Compound & Space group & Case & experimental value & Theory & Remark & Result \\
\hline
rhombohedral DySbTe₃ & R3m, rhombohedral & - & - & hybrid DFT (HSE06) & 4f levels left out & theoretical minimum direct band gap 1.10 eV; theoretical electronic band gap Eg with SOC included 0.60 eV \\
Sc6CoBi2 & P-62m & - & - & r2SCAN+rVV10 & - & enthalpy of formation -0.51 eV/atom \\
orthorhombic Li₂BaAs & Pmmn, orthorhombic & - & - & r2SCAN+rVV10 & - & modulus of rigidity 21 GPa; elastic modulus 52 GPa \\
cubic Sr₁₆HfGe₁₅O₄₈ & Fm-3m, cubic & - & - & r2SCANh & - & theoretical electronic band gap Eg with SOC included 2.39 eV; mass per unit volume 6.45 g/cm^3; E_compound − E_competing phases 74 meV/atom \\
hexagonal ZnMoN₂ & P6₃mc, hexagonal & - & - & DFT (r2SCAN) & - & volume 10.5 Å³/atom \\
triclinic Ba₁₇CdCr₁₂S₃₆ & P1, triclinic & (011) surface & - & DFT (r2SCAN) & may be polar & surface energy σ 0.65 J m⁻² \\
Nb3GeN & Cmcm & - & - & DFT (r2SCAN) & - & energy cost of the most favourable interchange of two atoms of different species 4.76 eV \\
triclinic Ga₃₁SbO₄₈ & P1, triclinic & (11-1) surface & - & DFT (r2SCAN) & - & surface energy σ 1.26 J m⁻² \\
tetragonal HoAu₄ & I4/m, tetragonal & - & - & DFT (r2SCAN) & 4f moments left out & magnetic moment 0.00 μB per atom \\
trigonal Hf₂(CN₂)N₂ & P-3m1, trigonal & - & - & DFT (r2SCAN) & - & theoretical minimum direct band gap 3.08 eV \\
gudmundite (FeSbS) & - & - & volume = 16.59 Å³/atom (diffraction) & r2SCAN+rVV10 & - & volume 16.3 Å³/atom \\
trigonal LaMgNi₂Si₂ & P-3m1, trigonal & (10-12) surface & - & DFT (r2SCAN) & on (10−12), nearest to La and Si & Ea(NH₃* dissociation, r2SCAN) 1.10 eV; dissociative adsorption barrier of gas-phase NH₃ (r2SCAN) 0.19 eV; DFT-r2SCAN energy of side-by-side NH₃ dissociation products -0.80 eV; r²SCAN transition state energy for dissociative chemisorption of NH₃ 0.186 eV \\
monoclinic InSb₃Se₆ & P2₁/m, monoclinic & - & - & r2SCAN+rVV10 & - & volume 27.6 Å³/atom \\
rhombohedral Cu₃Mg₂SbO₆ & R-3c, rhombohedral & (11-20) surface & - & DFT (r2SCAN) & - & surface energy σ 1.10 J m⁻² \\
orthorhombic CaYGa₃O₇ & Cmm2, orthorhombic & - & - & DFT (r2SCAN) & - & theoretical energy band gap 3.89 eV \\
trigonal Al₁₅RhW₈O₄₈ & P312, trigonal & - & - & hybrid DFT (HSE06) & - & enthalpy of formation -2.55 eV/atom \\
RbRu2S2 & I4/mmm & - & - & r2SCAN+rVV10 & - & volume 19.9 Å³/atom \\
rhombohedral DyBiTe₃ & R3m, rhombohedral & - & - & HSE06+D3 & 4f moments left out & magnetic moment 0.00 μB per atom \\
tetragonal WPt & P4/mmm, tetragonal & - & - & DFT (r2SCAN) & - & volume 15.3 Å³/atom \\
tetragonal SrRu₂As₂ & I4/mmm, tetragonal & - & - & DFT (PBEsol) & - & magnetic moment 0.00 μB per atom \\
orthorhombic HfNb₂Re & Immm, orthorhombic & (110) surface & - & DFT (r2SCAN) & - & E_vac − EF 3.95 eV \\
cubic BiPtTe & P2₁3, cubic & (110) surface & - & RPBE & - & E_vac − EF 4.56 eV \\
monoclinic C₆Te₂F₁₂ & P2₁/c, monoclinic & - & - & DD-RSH-CAM with spin-orbit coupling & - & theoretical energy band gap 4.98 eV \\
tetragonal WMn₃Ni₁₂ & P4/mmm, tetragonal & - & - & DFT (r2SCAN) & - & B0 202 GPa \\
Ca2LaRuO6 & Pc & - & - & DFT (r2SCAN) & - & magnetic moment 0.00 μB per atom \\
half-Heusler ScAuSn & - & - & - & r2SCANh & - & theoretical minimum direct band gap 1.82 eV; theoretical electronic band gap Eg with SOC included 0.39 eV; mass per unit volume 8.93 g/cm^3; E_compound − E_competing phases -186 meV/atom \\
tetragonal Ta₂Se & P4/nmm, tetragonal & (001) surface & - & optB86b-vdW & - & E_vac − EF 3.90 eV \\
monoclinic Ag₂CdGeTeSe₃ & Cm, monoclinic & - & - & hybrid DFT (HSE06) & - & theoretical energy band gap 0.69 eV \\
ilmenite-type LiNbO₃ & R-3, rhombohedral & non-spin-polarized & LiNbO3 (R3c): density = 4.65 g/cm³ (congruent composition) & r2SCAN+rVV10 & - & mass per unit volume 4.48 g/cm^3; cohesive energy 6.19 eV/atom \\
orthorhombic Mg₄(CN₂)N₂ & Pnma, orthorhombic & (210) surface & - & DFT (r2SCAN) & - & VBM depth below vacuum 3.98 eV \\
monoclinic Cu₃SnP₇ & P2₁/m, monoclinic & - & - & DFT (r2SCAN) & - & theoretical energy band gap 0.69 eV \\
cubic Ta₆SnSb & Pm-3, cubic & (211) surface & - & the study of adsorption in HSE06 (starting from r2SCAN's structures) & - & E_ads(H) from HSE06 -1.00 eV; OH adsorption energy (HSE06) -1.659 eV; HSE06 adsorption energy of H relative to that of OH 0.66 eV \\